compound	symmetry	system	theory	result	observed
FeGaMo	Imm2	magnetic ordering: 120° spiral	GGA-PBEsol	cell parameter a 2.821 Å; lattice constant b 2.824 Å; unit-cell parameter c 9.673 Å; density ρ 9.546 g cm⁻³; mean nearest-neighbor separation 2.483 Å	-
chalcopyrite silver aluminium diselenide	-	-	HSE06 hybrid DFT	cell parameter a 6.004 Å; unit-cell parameter c 10.97 Å; density ρ 4.917 g cm⁻³; mean nearest-neighbor separation 2.465 Å; min. Ag–1NN distance 2.672 Å; largest Ag–ligand distance in the first coordination shell 2.672 Å	a = 5.968 Å, density = 5.07 g/cm³ (chalcopyrite, X-ray)